1. LaZn3As3 (Pnma), electron trapped by its own lattice distortion: DFT (r2SCAN) (remark: no self-trapped carrier was found) trapping energy 0.00 eV
2. Ca0.9Sr0.1MoO4 (I41/a), disordered solid solution: DFT (r2SCAN) volume 13.1 Å³/atom
3. stibnite Sb2S3 (Pnma), P on S's site, site 4c at 0.38 0.25 0.56: r²SCAN+rVV10 with HSE06 band edges emission width at 300 K (electron capture at charge 0) 0.36 eV
4. Rb2Li2SiO4 (P-1), Rb on Li's site, site 2i at 0.2 0.59 0.42: r²SCAN with HSE06 band edges transition level above valence band (+1/0) 1.28 eV, transition level below conduction band (+1/0) 4.45 eV
5. Cs2MnBr4(100) surface (Pnma), terminated by Cs over Br and Cs: r²SCAN+U+rVV10 filled surface states above valence top 0.11 eV, tensile surface stress averaged over directions 0.1 N/m
6. SbAsTe3(001) surface (C2/m), terminated by As over Te, from the bulk band edges: hybrid DFT (HSE06) ionization potential 4.74 eV
7. Gd2Ti1.5Ru0.5O7 (Fd-3m), random alloy: DFT (r2SCAN) volume 12.0 Å³/atom
8. Sr2Mn3(HPO4)2(PO4)2(10-1) surface (P21/c), terminated by O over O and Sr, from the bulk band edges: hybrid DFT (HSE06) electron affinity 2.04 eV
9. 6H-perovskite Ba3MgSb2O9(10-10) surface, terminated by Ba2O2 (out of Ba2Sb2O2) over 2 O, 2 Sb (out of Ba2Sb2O2) and 4 O, from the bulk band edges: DFT (r2SCAN) electron affinity 0.99 eV
10. ZnTaO3F (P-1), Ta_Zn: r²SCAN with HSE06 band edges (remark: further charges may be stable) unpaired electrons (charge +3) 0.00, unpaired electrons (charge +1) 0.00, unpaired electrons (charge 0) 1, unpaired electrons (charge -1) 0.00
11. Ag10Si4O13 (P-1), F_O, 2i site at (0.02, 0.79, 0.12): r²SCAN with HSE06 band edges transition level above valence band (+1/0) 1.58 eV, transition level below conduction band (+1/0) 0.05 eV
12. WO(P2O7) (C2/m), H_i: r²SCAN+rVV10 with HSE06 band edges (remark: further charges may be stable) unpaired electrons (charge +1) 0.00, unpaired electrons (charge 0) 1
13. wurtzite AlN, Be_Al-Zr_Al pair: hybrid DFT (HSE06) net spin moment (charge +1) 1 μB, net spin moment (charge 0) 0 μB, net spin moment (charge -1) 1 μB
14. C3H9F6N3O2V2 (P2221), (010) surface, ending in 2 H over HC2 (out of H4C2), half a plane of H, half a plane of N, half a plane of H, 2 N, 3 H (out of H4C2), 2 F, C and 2 F: r²SCAN+U+rVV10 outer atoms move out from slab middle (H) -0.07 Å
15. Cu2GaAlS4(101) surface (I-4), terminated by Cu over S, Cu, S and Ga, from the bulk band edges: DFT (r2SCAN) ionization potential 5.29 eV
16. Re2O7 (P212121): hybrid DFT (HSE06) theoretical layer band gap 4.10 eV
17. Ca3N2 (R-3c), Co_Ca: r²SCAN with HSE06 band edges transition level above valence band (0/-1) 1.52 eV, transition level below conduction band (0/-1) 0.19 eV
18. Ca3Cu2Zn2As4(10-11) surface (P-3m1), terminated by Ca (out of CaAs) over Cu, As (out of CaAs) and As, from the bulk band edges: hybrid DFT (HSE06) ionization potential 2.37 eV
19. C6H4Cl2CuN2S(100) surface (P21/m), terminated by 2 Cl over C4N2H2S, from the bulk band edges: r²SCAN+rVV10 electron affinity 5.99 eV
20. AgCu2PS4 (I-42m), self-localized hole: DFT (r2SCAN) (remark: no self-trapped carrier was found) trapping energy 0.00 eV
21. K2NaMnO4(101) surface (Fddd), terminated by K over Na: r²SCAN+U outer atoms move out from slab middle (K) -0.51 Å
22. Fe3NiAl4(001) surface (P4/mmm), terminated by Fe over Al, Fe, Al and Ni and, on the other side, terminated by Al over Fe, Al and Ni: DFT (r2SCAN) mean surface energy 2.47 J/m², mean tensile surface stress averaged over directions 0.3 N/m
23. zinc-blende ZnS (F-43m), Ag on Zn's site next to a vacancy of Zn: hybrid DFT (HSE06) (remark: the host may rearrange around Ag_Zn–v_Zn(0); Ag_Zn–v_Zn can rearrange into a lower defect) net spin moment (charge 0) 1 μB
24. Bi3In5S12 (C2/m), Sn_Bi, 4i site at (0.45, 0, 0.29): r²SCAN with HSE06 band edges transition level above valence band (+1/-1) 0.86 eV, transition level below conduction band (+1/-1) 1.24 eV
25. zinc-blende GaSb (F-43m), Zn on Ga's site next to a vacancy of Sb: hybrid DFT (HSE06) (remark: shallow levels aren't counted) highest stable charge 2 e
26. wurtzite BeO, B_Be-F_O pair: PBE0 (remark: B_Be–F_O(-3) can rearrange into a lower defect; B_Be–F_O can rearrange into a lower defect) binding energy (positive if they attract) (B_Be(-2) + F_O(-1) → B_Be–F_O(-3)) 2.76 eV
27. MgAl2TiO6 (R3), V_O, 9b site (0.06, 0.7, 0.28): hybrid DFT (HSE06) (remark: further charges may be stable) transition level above valence band (+2/+1) 3.46 eV, transition level below conduction band (+2/+1) 1.78 eV, transition level above valence band (+1/0) 3.99 eV, transition level below conduction band (+1/0) 1.25 eV
28. SI2O6 (C2/c), Li_i: r²SCAN+rVV10 with HSE06 band edges (remark: further charges may be stable) zero phonon line (hole capture at charge 0) 2.08 eV, relaxation energy (hole capture at charge 0) 1.56 eV, mean phonon energy (hole capture at charge 0) 37 meV, lower bound on the Huang Rhys factor (hole capture at charge 0) 41.9, classical barrier to nonradiative capture (hole capture at charge 0) 0.04 eV
29. CaHfSi2O7 (C2), (001) surface, ending in half a plane of O over Si: DFT (r2SCAN) surface energy 1.90 J/m2
30. MnCo2Al3 (P4/mmm), (100) surface, ending in half a plane of Al over MnCo2: DFT (r2SCAN) outer atoms move out from slab middle (Al) -0.11 Å
31. hcp Sc (P63/mmc), (10-11) surface, ending in Sc over Sc: DFT (r2SCAN) work function 3.33 eV [experiment: Sc (P63/mmc): work function 3.5 eV]
32. Lu6Ge4O17 (P2/c), neutral Ge vacancy, site 4g at 0.12 0.36 0.9, Ge-rich: DFT (r2SCAN) formation energy 9.73 eV